Computed values

| Compound | Space group | Case | Theory | Remark | Result | experimental value |
|---|---|---|---|---|---|---|
| trigonal InNiNaF6 | P321, No. 150 | - | r2SCAN+U | the magnetic order is undecided | net magnetic moment μ 0.2 Bohr magnetons per atom | - |
| hexagonal Pb3Zr5C | P6_3/mcm, No. 193 | - | GGA-PBE | - | atomic volume 21 Å^3/atom | - |
| tetragonal Hf2Ba2O5Cl2 | I4/mmm, No. 139 | - | optB86b-vdW | - | ΔEf -3.3 eV/atom | - |
| Y3SiTe6 | P-1 | - | HSE | - | theoretical band-gap energy 1.1 eV | - |
| CuCo2ScO6 | R3 | - | r2SCAN+rVV10 | - | ΔEf -1.8 eV/atom | - |
| orthorhombic RuI3 (ruthenium(III) iodide) | Pmmn, No. 59 | - | r2SCAN+rVV10 | - | D_calc 6.05 g cm⁻³; energy above the convex hull of competing phases 5 meV atom⁻¹; cohesion energy 2.90 eV/atom | RuI3 (hexagonal, P63/mcm): density = 6 g/cm³ (298 K) |
| rhombohedral BiNa3S3 | R3c, No. 161 | - | GGA-PBE | - | bulk modulus B0 21 GPa | - |
| orthorhombic ordered HgBr1.5Cl0.5 | Pmc2_1, No. 26 | - | r2SCAN+rVV10 | - | D_calc 6.11 g cm⁻³; cohesion energy 1.82 eV/atom | - |
| BaZnF4 | Cmc21 | - | r²SCAN | - | atomic volume 15 Å^3/atom | volume = 14.79 Å³/atom (10 K, diffraction) |
| monoclinic AgVO3 (silver metavanadate) | C2, No. 5 | - | GGA-PBE | - | atomic volume 18 Å^3/atom | AgVO3 (C2/c): volume = 14.08 Å³/atom (diffraction) |
| trigonal TcPaCrO6 | P312, No. 149 | transition: Néel | r2SCAN linear response, mean field | - | mean-field Néel temperature T_N from linear-response theory 322 K | - |
| rhombohedral GaTe (gallium telluride) | R3m, No. 160 | - | HSE | - | theoretical smallest direct band-gap energy Eg,dir 1.44 eV | GaTe (P63/mmc): smallest direct gap = 1.45 eV (film, optical transmission) |